rhombohedral In5Ga2As3Sb4 [R3m, rhombohedral] by GGA-PBEsol (remark: doubtful) → κph ∥ c at 300 K 5.283 W m⁻¹ K⁻¹
SrCa2F6 [P-31m] by HISS → lowest zone-center optical phonon frequency (negative if imaginary) 84.30 cm-1
triclinic InClBr2 [P1, triclinic] by r²SCAN+D3(BJ) → calculated E_gap 3.27 eV
rhombohedral CdHgZn2S4 [R3m, rhombohedral], ε_[11-20] = -1.5%, uniaxial by MACE-MPA-0 (machine-learned potential) (remark: without LO-TO splitting) → maximum zone-center phonon frequency (no LO-TO splitting) 309 cm-1
tetragonal Mg2PbGeAs4 [I-4, tetragonal] by GGA-PBEsol → K0 51 GPa
hexagonal LiBa2AgAs2 [P-6m2, hexagonal] by GGA-PBEsol → Debye temperature ΘD from the average sound velocity 261.0 K
monoclinic Ba2BiTaO6, ε_[001] = -2%, uniaxial by r²SCAN → maximum distance from O to its first-shell neighbors 1.998 Å, mean ε_trans 0.716 %
tetragonal Ga4AlP5 [I-4, tetragonal] by GGA-PBEsol → calculated direct band gap 2.063 eV
tetragonal Rb2Ba2BiSb [P-4m2, tetragonal] by PBE0 → elastic stiffness constant C33 33.33 GPa, elastic stiffness constant C44 7.13 GPa, Hill-averaged Poisson ratio 0.298, aggregate compressional wave velocity VP 2.642 km/s, vt (polycrystal) 1.417 km/s, Debye temperature ΘD from the average sound velocity 127.5 K
rhombohedral CdInPTe [R3m, rhombohedral] by LMBJ → directional harmonic mean hole mass ⟨1/mh*⟩⁻¹ 0.251 m₀
tetragonal Zn4O3S [I-42m, tetragonal], pressurized to 8 GPa by r²SCAN (remark: without LO-TO splitting) → maximum zone-center phonon frequency (no LO-TO splitting) 547 cm-1
beta-MgAgSb [P4/nmm], +2.25% biaxial strain in the (100) plane by HSE06 → volume 22.9 Å³ per atom [experimental value: unstrained MgAgSb (I-4c2): volume 22.27 Å³/atom (diffraction)]